DFT results

When CoPt8 (space group I4/mmm) (+1.5% biaxial strain in the (001) plane, other dimensions held) is calculated with HSE03, the net magnetic moment is 0.56 μB per atom.
We ran MS-B86bl on CrN (space group P-6m2) (on the lattice of MoN) and found that its net magnetic moment is 0.49 μB per atom.
We ran r2SCAN+SOC on TaCo2Al (space group Fm-3m) (-1.5% biaxial strain in the (001) plane) and found that its net magnetic moment is 0.50 μB per atom. In experiments on unstrained TaCo2Al (Fm-3m), the saturation moment per atom is 0.375 μB.
When SrMnSn (space group P4/nmm) is calculated with r2SCAN+rVV10, the net magnetic moment is 0.00 μB per atom.